## Cd3Hg2Te5 (I-4m2)
MS2 results
calculated band gap: 0.28 eV

## cubic BZO
DFT-PBE results
V/N: 15.1 Å³/atom
measured: volume 14.73 Å³/atom (diffraction)

## LaBi2 (Cmce)
LAK results
DOS within ~0.4 eV of E$_F$: 0.364 states/eV per atom

## Cd$_2$HgS$_2$Se (Imm2, no. 44)
DFT-PBEsol results
E$_f$: -0.46 eV/atom

## LuScO$_2$Br$_2$ (P4mm, no. 99), biaxial ε$_∥$ = -3.6%, (001) plane
DFT (LDA) results
calculated band gap: 3.46 eV

## Ca$_4$CI$_4$ (I4/mmm, no. 139)
DFT-PBE results
V/N: 30.1 Å³/atom

## Ge2CO6 (C2)
DFT-PBEsol results
crystallographic density D$_x$: 4.197 g/cm^3
mean nearest-neighbor separation: 1.547 Å
lattice constant a: 7.688 Å
b-axis lattice constant: 4.941 Å
c-axis length: 5.276 Å
angle between the a and c axes of the conventional cell: 90.23 °

## rutile TiO2 (P42/mnm), +1% biaxial strain in the (001) plane
MACE-MPA-0 (machine-learned potential) results
V/N: 10.8 Å³/atom
measured: unstrained TiO2 (P42/mnm): volume 10.41 Å³/atom (diffraction)

## LuTaO4 (Cmc21), at 10 GPa
MACE-MPA-0 (machine-learned potential) results
V/N: 12.3 Å³/atom
measured: LuTaO4 (P2/c) at ambient pressure: volume 11.92 Å³/atom (diffraction)

## HfSSe (P3m1, no. 156), [1-100], [0001] shear strain component = +2.25%
DFT-r2SCAN results
calculated band gap: 0.83 eV

## MnSe (R-3m), -1.5% biaxial strain in the (0001) plane
DFT-PBEsol results
net magnetic moment μ: 0.00 μB per atom

## IrPt$_2$ (Immm, no. 71), biaxial ε$_∥$ = +1%, (001) plane
DFT-PBE results
lattice constant a: 2.827 Å
b-axis lattice constant: 3.953 Å
c-axis length: 8.255 Å
crystallographic density D$_x$: 20.96 g/cm^3
mean nearest-neighbor separation: 2.739 Å
d$_{min}$(Ir–first shell): 2.765 Å